First-principles data

Crystal  Space group  Case  Theory  Remark  Result  observed
Li2NbBiO6  R3  -  GGA-PBEsol  -  length of lattice vector a 5.340 Å; lattice parameter c 28.91 Å; mass density 5.746 g/cm3; mean NN distance 1.959 Å; minimum first-shell coordination distance d_min of Nb 1.846 Å; longest Nb bond length in the first coordination shell 1.871 Å  -
ordered Ta0.5Nb0.5WSe4  Pmm2  -  r2SCAN+D3(BJ)  -  length of lattice vector a 3.372 Å; unit cell dimension b 12.95 Å; lattice parameter c 5.858 Å; mass density 8.267 g/cm3; mean NN distance 2.556 Å; minimum first-shell coordination distance d_min of Ta 2.553 Å  -
SnWO5  Pm  at a pressure of 5 GPa  GGA-PBE  -  length of lattice vector a 3.760 Å; unit cell dimension b 3.753 Å; lattice parameter c 6.595 Å; mass density 6.852 g/cm3; mean NN distance 1.895 Å; minimum first-shell coordination distance d_min of O 1.795 Å  -
Sr6Ru2ZnO12  C2/m  +1.2% (001) biaxial strain  GGA-PBEsol  -  length of lattice vector a 16.63 Å; unit cell dimension b 5.540 Å; lattice parameter c 6.842 Å; mass density 5.677 g/cm3; mean NN distance 2.091 Å; minimum first-shell coordination distance d_min of Sr 2.380 Å  -
NbTi3Si8  Pmm2  +1% axial strain in the [100] direction  GGA-PBEsol  -  length of lattice vector a 3.555 Å; unit cell dimension b 3.560 Å; lattice parameter c 13.41 Å; mass density 4.514 g/cm3; mean NN distance 2.501 Å; minimum first-shell coordination distance d_min of Si 2.398 Å  -
BaSrAu10  P6/mmm  +1.6% uniaxial strain along [0001]  GGA-PBEsol  doubtful: the k-mesh, or the interpolation on it, may be too coarse  length of lattice vector a 5.602 Å; lattice parameter c 9.320 Å; mean NN distance 2.885 Å; minimum first-shell coordination distance d_min of Au 2.801 Å; longest Au bond length in the first coordination shell 2.846 Å  -
Ag2FeCrF7  Imma  -  PBE+U  -  length of lattice vector a 7.467 Å; unit cell dimension b 10.71 Å; lattice parameter c 7.846 Å  -
WP  P-6m2  -3% (0001) biaxial strain  GGA-PBEsol  -  length of lattice vector a 3.116 Å; lattice parameter c 3.266 Å; mass density 12.99 g/cm3; mean NN distance 2.430 Å; minimum first-shell coordination distance d_min of P 2.430 Å; longest P bond length in the first coordination shell 2.430 Å  unstrained WP (MnP type, Pnma): density 12.06 g/cm³ (direct density measurement)
PbTiI6  R3  -  PBE+D3(BJ)  -  length of lattice vector a 7.423 Å; lattice parameter c 19.27 Å; mass density 5.507 g/cm3; mean NN distance 2.812 Å  -
cubic Rb2SnBr6  -  -  GGA-PBEsol  -  length of lattice vector a 10.62 Å; mass density 4.261 g/cm3; mean NN distance 2.870 Å; minimum first-shell coordination distance d_min of Sn 2.617 Å; longest Sn bond length in the first coordination shell 2.617 Å  a = 10.678 Å (powder X-ray diffraction)
Pb2OFCl  Cmme  -  GGA-PBE  -  length of lattice vector a 5.839 Å; unit cell dimension b 12.84 Å; lattice parameter c 5.886 Å; mass density 7.298 g/cm3; mean NN distance 2.548 Å  a = 5.729, b = 12.56, c = 5.729 Å (diffraction, on the paper's own axes)
Pt2Si3C3Sn2  P3m1  +2.4% (11-20) biaxial strain  rVV10  -  length of lattice vector a 3.304 Å; lattice parameter c 17.21 Å; mass density 7.816 g/cm3; mean NN distance 2.124 Å; minimum first-shell coordination distance d_min of Sn 2.168 Å; longest Sn bond length in the first coordination shell 2.332 Å  -
ZrSn4S8Se2  P3m1  +1% (0001) biaxial strain  PBE+D3(BJ)  -  length of lattice vector a 3.732 Å; lattice parameter c 28.92 Å; mass density 4.668 g/cm3; mean NN distance 2.609 Å; minimum first-shell coordination distance d_min of Se 2.696 Å; longest Se bond length in the first coordination shell 2.697 Å  -
ordered W0.5Mo0.5O3  P4/n  -  GGA-PBE  -  length of lattice vector a 5.280 Å; lattice parameter c 8.155 Å; mass density 5.490 g/cm3; mean NN distance 1.821 Å; minimum first-shell coordination distance d_min of W 1.749 Å; longest W bond length in the first coordination shell 1.915 Å  -
T′-La2CuO4  -  -  GGA-PBEsol  -  length of lattice vector a 3.963 Å; lattice parameter c 12.51 Å; mass density 6.852 g/cm3; mean NN distance 2.195 Å; minimum first-shell coordination distance d_min of La 2.355 Å; longest La bond length in the first coordination shell 2.355 Å  a = 3.814, c = 13.15 Å (tetragonal, tetragonal approximation of orthorhombic structure); La2CuO4 (Cmce): density 7.03 g/cm³ (single crystal, annealed in N2)
ordered Ge0.5Si2.5N4  Pm  +1.2% axial strain in the [001] direction  GGA-PBEsol  -  length of lattice vector a 7.670 Å; unit cell dimension b 2.934 Å; lattice parameter c 7.795 Å; mass density 3.561 g/cm3; mean NN distance 1.745 Å; minimum first-shell coordination distance d_min of N 1.726 Å  -
SrSnS3  Amm2  -  GGA-PBE  -  length of lattice vector a 5.263 Å; unit cell dimension b 7.539 Å; lattice parameter c 6.438 Å; mass density 3.933 g/cm3; mean NN distance 2.685 Å; minimum first-shell coordination distance d_min of Sn 2.566 Å  -
GeSi2  Cm  +2% axial strain in the [010] direction  GGA-PBEsol  -  length of lattice vector a 20.12 Å; unit cell dimension b 3.973 Å; lattice parameter c 6.703 Å; mass density 3.380 g/cm3; mean NN distance 2.375 Å; minimum first-shell coordination distance d_min of Ge 2.375 Å  -
Na2Zn2O3  P21/c  -1.2% (100) biaxial strain  r²SCAN  -  length of lattice vector a 5.806 Å; unit cell dimension b 5.805 Å; lattice parameter c 5.852 Å; mass density 4.256 g/cm3; mean NN distance 2.039 Å; minimum first-shell coordination distance d_min of Zn 1.939 Å  -
Mg2GdPtCd2  P-62m  -  PBE+U  -  length of lattice vector a 10.14 Å; lattice parameter c 4.445 Å  -
PtPdNi2Si4  Pm  -  GGA-PBE  -  length of lattice vector a 5.379 Å; unit cell dimension b 3.469 Å; lattice parameter c 5.900 Å; mass density 8.012 g/cm3; mean NN distance 2.349 Å; conventional unit-cell parameter β 90.42 degrees  -
ordered PbSi0.5Ge1.5  P3m1  +2% (0001) biaxial strain  GGA-PBE  -  length of lattice vector a 4.419 Å; lattice parameter c 10.68 Å; mass density 6.073 g/cm3; mean NN distance 2.645 Å; minimum first-shell coordination distance d_min of Pb 2.729 Å; longest Pb bond length in the first coordination shell 2.765 Å  -
Pb7SnS4Se4  Cmmm  -  GGA-PBEsol  -  length of lattice vector a 8.458 Å; unit cell dimension b 16.91 Å; lattice parameter c 5.980 Å; mass density 7.815 g/cm3; mean NN distance 2.971 Å  -
Ir2PtPdSi4  Pm  -1.2% (001) biaxial strain  GGA-PBEsol  -  length of lattice vector a 5.357 Å; unit cell dimension b 3.482 Å; lattice parameter c 6.093 Å; mass density 11.66 g/cm3; mean NN distance 2.395 Å; minimum first-shell coordination distance d_min of Pt 2.395 Å  -
2H-CuInO2  P63/mmc  +3% axial strain in the [0001] direction  GGA-PBEsol  -  length of lattice vector a 3.271 Å; lattice parameter c 11.88 Å; mass density 6.344 g/cm3; mean NN distance 1.940 Å; minimum first-shell coordination distance d_min of O 1.856 Å; longest O bond length in the first coordination shell 1.856 Å  -
ordered TiTa0.5Nb0.5N2  P2/m  -  GGA-PBE  -  length of lattice vector a 5.300 Å; unit cell dimension b 3.054 Å; lattice parameter c 5.338 Å; mass density 8.667 g/cm3; mean NN distance 2.148 Å; conventional unit-cell parameter β 109.3 degrees  -
ordered Ta0.5Nb0.5AsSb0.25P0.75  Cm  -1.5% (010) biaxial strain  GGA-PBEsol  -  length of lattice vector a 9.129 Å; unit cell dimension b 3.383 Å; lattice parameter c 13.45 Å; mass density 8.565 g/cm3; mean NN distance 2.544 Å; minimum first-shell coordination distance d_min of Sb 2.485 Å  -
wurtzite CdTe  P63mc  -  GGA-PBEsol  -  length of lattice vector a 4.585 Å; lattice parameter c 7.519 Å; mass density 5.822 g/cm3; mean NN distance 2.811 Å; minimum first-shell coordination distance d_min of Te 2.811 Å; longest Te bond length in the first coordination shell 2.816 Å  a = 4.58, c = 7.5 Å (wurtzite), density 5.9 g/cm³ (wurtzite, 300 K)
SnMoS4  -  isolated sheet  GGA-PBE  -  length of lattice vector a 3.345 Å; unit cell dimension b 6.313 Å; mean NN distance 2.459 Å; thickness t measured between outermost atomic centres 3.139 Å; minimum first-shell coordination distance d_min of Mo 2.407 Å; longest Mo bond length in the first coordination shell 2.439 Å  -
Ru4Cu3Al3  C2/m  -  r²SCAN  -  length of lattice vector a 14.91 Å; unit cell dimension b 2.974 Å; lattice parameter c 5.969 Å; mass density 8.674 g/cm3; mean NN distance 2.511 Å; conventional unit-cell parameter β 102.1 degrees  -
ordered InP0.25As0.5Sb0.25  Pm  -3% axial strain in the [010] direction  DFT-LDA  -  length of lattice vector a 6.179 Å; unit cell dimension b 4.174 Å; lattice parameter c 8.640 Å; mass density 5.676 g/cm3; mean NN distance 2.590 Å; minimum first-shell coordination distance d_min of In 2.544 Å  -
W2MoO9  P-3m1  -  GGA-PBEsol  -  length of lattice vector a 5.378 Å; lattice parameter c 6.584 Å; mass density 6.119 g/cm3; mean NN distance 1.899 Å; minimum first-shell coordination distance d_min of O 1.895 Å; longest O bond length in the first coordination shell 1.904 Å  -